DFT results

[GGA-PBEsol] tellurium-I, +1.6% uniaxial strain along [11-20]: average volume per atom = 32 Å³/atom; vs measured: unstrained Te (P3121): volume = 33.99 Å³/atom (diffraction)
[PET-MAD-S 1.6 (machine-learned potential)] ZnCu₂ in I4/mmm, +2% biaxial strain in the (001) plane: average volume per atom = 12 Å³/atom
[r2SCAN meta-GGA] molybdenum mononitride (MoN) in P6₃/mmc, +1.6% uniaxial strain along [0001]: average volume per atom = 10 Å³/atom; vs measured: unstrained MoN (P63mc): volume = 10.01 Å³/atom (diffraction)
[GGA-PBE] PtIn2 in Fm-3m: average volume per atom = 23 Å³/atom; vs measured: volume = 21.37 Å³/atom (diffraction)
[GGA-PBE] RbC8 in Fddd, -0.75% uniaxial strain along [010]: average volume per atom = 14 Å³/atom
[r2SCAN meta-GGA] Mg₃MnZn₂O₆ in P3m1, P3m1 order with 25% unlike pairs (remark: not the ground state): average volume per atom = 12 Å³/atom
[GGA-PBE] SnPbGe₂ in P4̄m2: average volume per atom = 32 Å³/atom
[DFT-LDA] NiAl in R-3m, +1.6% biaxial strain in the (0001) plane: average volume per atom = 12 Å³/atom; vs measured: unstrained NiAl (Pm-3m): volume = 11.96 Å³/atom (diffraction)